{"compound": "zinc-blende BeS", "system": "substitutional bromine impurity at the sulfur site (BrS), 6.25% Br doping", "method": "DFT (r2SCAN)", "calculated maximum gap around the Fermi energy [eV]": 3.162, "calculated HOMO-LUMO energy gap ΔEHL [eV]": 0.000, "measured": "undoped BeS (F-43m): band gap = 5.5 eV"}
{"compound": "orthorhombic BaCu₃O₄", "space_group": "Cmmm", "system": "substitutional cobalt impurity at the copper site (CoCu) (site 2 of 2), 1 of 12 replaced", "method": "hybrid DFT (HSE06)", "remark": "doubtful", "calculated maximum gap around the Fermi energy [eV]": 2.037, "calculated HOMO-LUMO energy gap ΔEHL [eV]": 2.037, "total magnetization of the cell [μB]": 6, "highest spin magnetic moment among all atomic sites [μB]": 2.598}
{"compound": "monoclinic BaV₃O₈", "space_group": "P2₁/m", "method": "PBE0", "remark": "doubtful", "calculated maximum gap around the Fermi energy [eV]": 3.578}
{"compound": "rhombohedral BaHfS₃", "space_group": "R3̄c", "system": "substitutional strontium impurity at the barium site (SrBa), 1 of 6 replaced", "method": "HISS", "calculated maximum gap around the Fermi energy [eV]": 2.416, "calculated HOMO-LUMO energy gap ΔEHL [eV]": 2.416}
{"compound": "trigonal WMoS₂Se₂", "space_group": "P3m1", "method": "DD-r2SCANH", "calculated maximum gap around the Fermi energy [eV]": 1.311, "calculated HOMO-LUMO energy gap ΔEHL [eV]": 1.311, "measured": "WMoS2Se2 (alloy, P63/mmc): optical gap = 1.74 eV (nanostructure, UV-Vis absorbance)"}
{"compound": "2H-ScCuO₂", "system": "substitutional rhenium impurity at the scandium site (ReSc), 12.5% Re doping", "method": "DFT (LDA)", "remark": "doubtful", "calculated maximum gap around the Fermi energy [eV]": 0.798, "measured": "undoped ScCuO2 (phase not stated): optical gap = 3.3 eV"}
{"compound": "RbGaBr6", "space_group": "P1", "method": "DFT (r2SCAN)", "calculated maximum gap around the Fermi energy [eV]": 2.506, "calculated HOMO-LUMO energy gap ΔEHL [eV]": 2.506}
{"compound": "LiAlP₂S₆", "system": "substitutional tellurium impurity at the phosphorus site (TeP) in a sheet, 1 of 8 replaced", "method": "DFT-PBEsol", "calculated maximum gap around the Fermi energy [eV]": 1.004, "calculated HOMO-LUMO energy gap ΔEHL [eV]": 0.325}
{"compound": "orthorhombic AgGaS₂", "space_group": "Pna2₁", "system": "substitutional chlorine impurity at the sulfur site (ClS) (site 2 of 2), 1 of 16 replaced", "method": "DFT (LDA)", "calculated maximum gap around the Fermi energy [eV]": 0.652, "calculated HOMO-LUMO energy gap ΔEHL [eV]": 0.000, "measured": "AgGaS2 (Pna21): band gap = 2.7 eV (nanostructure, 295 K, optical absorption)"}
{"compound": "GaAlSe3", "system": "Sn substituting for Ga in a sheet, 1 in 6", "method": "hybrid DFT (HSE06)", "calculated maximum gap around the Fermi energy [eV]": 1.327, "calculated HOMO-LUMO energy gap ΔEHL [eV]": 0.907, "total magnetization of the cell [μB]": 1, "highest spin magnetic moment among all atomic sites [μB]": 0.192}
{"compound": "tetragonal Na₂CdSiSe₄", "space_group": "I4̄", "system": "substitutional bismuth impurity at the silicon site (BiSi), 1 of 4 replaced", "method": "DFT-PBEsol", "calculated maximum gap around the Fermi energy [eV]": 1.199, "calculated HOMO-LUMO energy gap ΔEHL [eV]": 0.000}
{"compound": "monoclinic SrLaFeSnO₆", "space_group": "Pc", "method": "DFT (r2SCAN)", "remark": "not the ground state", "calculated maximum gap around the Fermi energy [eV]": 1.496, "calculated HOMO-LUMO energy gap ΔEHL [eV]": 1.496}
{"compound": "orthorhombic Sr₂SnO₄", "space_group": "Cmce", "system": "substitutional vanadium impurity at the strontium site, 25% V doping", "method": "WC", "remark": "doubtful", "calculated maximum gap around the Fermi energy [eV]": 0.764, "measured": "undoped Sr2SnO4 (Cmce): optical gap = 4.6 eV (roughly, at an unstated temperature, by optical absorption)"}
{"compound": "monoclinic B₆P₅Sb", "space_group": "Cm", "method": "hybrid DFT (HSE06)", "calculated maximum gap around the Fermi energy [eV]": 1.165, "calculated HOMO-LUMO energy gap ΔEHL [eV]": 1.165}
{"compound": "monoclinic ScSb₃Se₃Te₃", "space_group": "Cm", "system": "substitutional lead impurity at the antimony site (PbSb) (site 2 of 3), 1 of 9 replaced", "method": "HSE06+D3(BJ)", "calculated maximum gap around the Fermi energy [eV]": 0.503, "calculated HOMO-LUMO energy gap ΔEHL [eV]": 0.000}
{"compound": "SrMgSi", "space_group": "Pnma", "method": "hybrid DFT (HSE06)", "calculated maximum gap around the Fermi energy [eV]": 0.449, "calculated HOMO-LUMO energy gap ΔEHL [eV]": 0.449}